First-principles data

hexagonal CdSe
functional: r²SCAN+rVV10
atomic volume: 28.4 A^3/atom
lab value: volume 28.05 Å³/atom (diffraction)

monoclinic PbI₂Cl₂ (C2/c, monoclinic), (001) face
functional: r²SCAN+rVV10
remark: perhaps lowered by a distortion
surface energy: 0.11 J/m2

rhombohedral Al₂Hg₃Se₆ (R3, rhombohedral)
functional: r²SCAN
shear modulus G: 15 GPa
Young's modulus E: 39 GPa

Li2MgSnSe4 (I-4), element: Li
functional: r²SCAN
calculated energy gap E_g of the lithium-filled host: 1.76 eV

tetragonal Al₃PtNi₂ (P4/mmm, tetragonal)
functional: r²SCAN
crystallographic density D_x: 8.62 g/cc
formation energy ΔE_cp relative to the most competing phases: 48 meV atom⁻¹
atomisation energy per atom: 5.07 eV atom⁻¹
electronic DOS g(E_F): 0.36 per eV per atom

monoclinic AlSr₂NaP₃ (C2/m, monoclinic)
functional: r²SCAN
shear modulus G: 33 GPa
Young's modulus E: 81 GPa

orthorhombic TiCrAgS₄ (I2₁2₁2₁, orthorhombic)
functional: r²SCAN
B_0: 85 GPa

cubic Hg₃Te₂Cl₂ (I2₁3, cubic)
functional: HSE
calculated minimum direct energy gap: 2.87 eV
calculated E_g (with SOC): 2.72 eV
lab value: smallest direct gap 2.82 eV (295 K, absorption edge), band gap 2.6 eV

orthorhombic Rh₂MgSm₂ (Immm, orthorhombic)
functional: r²SCAN
formation enthalpy: -0.70 eV atom⁻¹

orthorhombic Cl (Cmce, orthorhombic)
functional: DD-RSH-CAM
calculated band-gap energy: 5.11 eV

Ba2MnTeO6 (Fm-3m)
functional: HSE
magnetic moment per atom: 0.00 μB/atom

tetragonal MoTa₄C₄ (I4/m, tetragonal)
functional: r²SCAN
shear modulus G: 196 GPa
Young's modulus E: 480 GPa

ThSi2-type YSi₂ (I4₁/amd, tetragonal)
functional: r²SCAN
atomic volume: 19.2 A^3/atom
lab value: YSi2 (P6/mmm): volume 17.71 Å³/atom (diffraction)

rhombohedral Ba₂Rb₂O₃ (R3̄m, rhombohedral)
functional: r²SCAN
B_0: 15 GPa

La3Ni2In3 (C2/m)
functional: r²SCAN
shear modulus G: 26 GPa
Young's modulus E: 69 GPa

monoclinic RuCa₂O₄ (P2₁/c, monoclinic)
functional: r²SCAN
crystallographic density D_x: 4.63 g/cc
formation energy ΔE_cp relative to the most competing phases: 24 meV atom⁻¹
atomisation energy per atom: 5.50 eV atom⁻¹
electronic DOS g(E_F): 0.26 per eV per atom